Calculated properties

Calculations on Bi2In2O3S3 (P1, no. 1) with r2SCAN meta-GGA yield a mean electronic relative permittivity of 7.294 and a long-wavelength refractive index (mean over directions) of 2.701.
Calculations on strontium titanate (P21/m, no. 11) (-3% uniaxial strain along [001]) with r2SCAN+D3(BJ)-ATM yield a mean electronic relative permittivity of 3.386 and a long-wavelength refractive index (mean over directions) of 1.840. Experiment gives unstrained SrTiO3 (Pm-3m) an electronic permittivity of 6.1 (from refractive index squared). Experiment gives unstrained SrTiO3 (cubic, Pm-3m) a refractive index of 2.41 (mean index).
With N12, we obtain for Ag2Cl6InNa (R3, no. 146) (-4.5% biaxial strain in the (0001) plane, other dimensions held) a mean electronic relative permittivity of 3.562 and a long-wavelength refractive index (mean over directions) of 1.887.
With r2SCAN meta-GGA, we obtain for Ba2PbS4Sr (P2/m, no. 10) a mean electronic relative permittivity of 5.427 and a long-wavelength refractive index (mean over directions) of 2.330.
With DFT (PBEsol), we obtain for Zr2GeSiO8 (C2/m) (remark: doubtful) a mean electronic relative permittivity of 4.798 and a long-wavelength refractive index (mean over directions) of 2.191.
With r2SCAN+D3(BJ), we obtain for AlLa2LuO6 (R-3, no. 148) a mean electronic relative permittivity of 4.444, a long-wavelength refractive index (mean over directions) of 2.108 and a birefringence (extraordinary less ordinary index) of -0.086.
Calculations on chalcopyrite magnesium silicon arsenide (+5.4% shear strain between [001] and [100]) with DFT-LDA (remark: doubtful) yield a mean electronic relative permittivity of 10.48 and a long-wavelength refractive index (mean over directions) of 3.237.
With DFT (PBEsol), we obtain for As2BaCaSr (Cmc21, no. 36) (remark: doubtful) a mean electronic relative permittivity of 8.365 and a long-wavelength refractive index (mean over directions) of 2.892.
With DFT (PBEsol), we obtain for S5Sc8Se7 (C2, no. 5) (remark: doubtful) a mean electronic relative permittivity of 9.852 and a long-wavelength refractive index (mean over directions) of 3.139.
Calculations on In2S3 (Imm2) (-1% uniaxial strain along [100]) with DFT (PBEsol) (remark: doubtful) yield a mean electronic relative permittivity of 6.556 and a long-wavelength refractive index (mean over directions) of 2.560. In the lab, In2S3 (γ, P-3m1) shows a refractive index of 2.84 (300 K, Sb-doped). In the lab, unstrained In2S3 (I41/amd) shows an electronic permittivity of 6.5.
With DFT (PBEsol), we obtain for BaCa2Cs2Se4 (C2/m, no. 12) a mean electronic relative permittivity of 4.249 and a long-wavelength refractive index (mean over directions) of 2.061.
Calculations on AlAs2Ga2P (I-4m2, no. 119) (+2% uniaxial strain along [100]) with DFT (PBEsol) (remark: doubtful) yield a mean electronic relative permittivity of 11.35 and a long-wavelength refractive index (mean over directions) of 3.369.
Calculations on AgCl3Na2 (Immm, no. 71) with DFT-LDA yield a mean electronic relative permittivity of 3.340 and a long-wavelength refractive index (mean over directions) of 1.827.
With SG4, we obtain for AgGa2LiS4 (I-4, no. 82) a mean electronic relative permittivity of 5.947, a long-wavelength refractive index (mean over directions) of 2.439 and a birefringence (extraordinary less ordinary index) of -0.001.
With DFT-LDA, we obtain for tetragonal perovskite SnTiO3 (P4mm) a mean electronic relative permittivity of 6.808 and a long-wavelength refractive index (mean over directions) of 2.609.
Calculations on cesium calcium chloride (P4/mbm, no. 127) with r2SCAN meta-GGA yield a mean electronic relative permittivity of 2.627, a long-wavelength refractive index (mean over directions) of 1.621 and a birefringence (extraordinary less ordinary index) of 0.001. Experimentally, CsCaCl3 (Pm-3m) has a refractive index of 1.603 (at 589 nm).
Calculations on Cs2IN3 (P4/mbm, no. 127) with DFT (PBEsol) yield a mean electronic relative permittivity of 3.092, a long-wavelength refractive index (mean over directions) of 1.758 and a birefringence (extraordinary less ordinary index) of -0.121.
Calculations on Cs5F2H4Na (Cmmm, no. 65) with r2SCAN meta-GGA yield a mean electronic relative permittivity of 2.637 and a long-wavelength refractive index (mean over directions) of 1.624.
With r2SCAN meta-GGA, we obtain for Br4In2NaRb (P2/m, no. 10) a mean electronic relative permittivity of 3.628 and a long-wavelength refractive index (mean over directions) of 1.905.
With DFT (PBEsol), we obtain for AsCsMg4P2 (P4/mmm, no. 123) (remark: doubtful) a mean electronic relative permittivity of 7.016, a mean lattice thermal conductivity at 300 K of 2.391 W/(m K), a lattice thermal conductivity across the c axis at 300 K of 3.235 W/(m K), a lattice thermal conductivity along the c axis at 300 K of 0.704 W/(m K), a mean lattice thermal conductivity at 300 K with a single isotope of each element of 2.442 W/(m K) and a long-wavelength refractive index (mean over directions) of 2.649.
With r2SCAN meta-GGA, we obtain for BrCl5CsIn2Y (P1, no. 1) a mean electronic relative permittivity of 3.147 and a long-wavelength refractive index (mean over directions) of 1.774.
Calculations on CdMg2Se3 (Cmc21, no. 36) with r2SCAN meta-GGA yield a mean electronic relative permittivity of 4.797 and a long-wavelength refractive index (mean over directions) of 2.190.
Calculations on B2HfO6Sr (R-3c, no. 167) with r2SCAN+D3(BJ) yield a mean electronic relative permittivity of 3.124, a long-wavelength refractive index (mean over directions) of 1.768 and a birefringence (extraordinary less ordinary index) of -0.127.
Calculations on GaIn4P5 (Imm2, no. 44) with DFT (PBEsol) (remark: doubtful) yield a mean electronic relative permittivity of 11.40, a mean lattice thermal conductivity at 300 K of 32.27 W/(m K), a mean lattice thermal conductivity at 300 K with a single isotope of each element of 32.67 W/(m K) and a long-wavelength refractive index (mean over directions) of 3.377.
Calculations on BrSb2ScSe4 (C2/m, no. 12) with DFT (PBEsol) (remark: doubtful) yield a mean electronic relative permittivity of 11.98 and a long-wavelength refractive index (mean over directions) of 3.461.
With r2SCAN+D3(BJ)-ATM, we obtain for BeMg2Te4Zn (P-42m, no. 111) a mean electronic relative permittivity of 6.110, a long-wavelength refractive index (mean over directions) of 2.472 and a birefringence (extraordinary less ordinary index) of -0.027.
With DFT (PBEsol), we obtain for Br4Cl2GeRb2 (C2/m, no. 12) (remark: doubtful) a mean electronic relative permittivity of 3.538 and a long-wavelength refractive index (mean over directions) of 1.881.
With AK13, we obtain for zinc-blende ZnS (+4.5% shear strain between [110] and [001]) a mean electronic relative permittivity of 4.809 and a long-wavelength refractive index (mean over directions) of 2.193. In the lab, unstrained ZnS (F-43m) shows a refractive index of 2.364 (at 600 nm, minimum deviation in a prism). In the lab, unstrained ZnS (zincblende, F-43m) shows an electronic permittivity of 5.07.
With r2SCAN+D3(BJ)-ATM, we obtain for yttrium niobate (C2/m, no. 12) a mean electronic relative permittivity of 3.978 and a long-wavelength refractive index (mean over directions) of 1.994.
With r2SCAN meta-GGA, we obtain for rock-salt strontium sulfide a mean electronic relative permittivity of 4.270, a long-wavelength refractive index (mean over directions) of 2.067 and a birefringence (extraordinary less ordinary index) of 0.000. As measured, it has an electronic permittivity of 4.4 (rock-salt) and a refractive index of 2.107 (B1, at 589 nm).
Calculations on grossite calcium dialuminate with DFT (PBEsol) yield a mean electronic relative permittivity of 2.867 and a long-wavelength refractive index (mean over directions) of 1.693. In the lab, CaAl4O7 (C2/c) shows a refractive index of 1.64 (single crystal, approximate, 0.4% Nd).
With DFT (PBEsol), we obtain for BrCs2I5Pb2 (Amm2, no. 38) a mean electronic relative permittivity of 5.655 and a long-wavelength refractive index (mean over directions) of 2.378.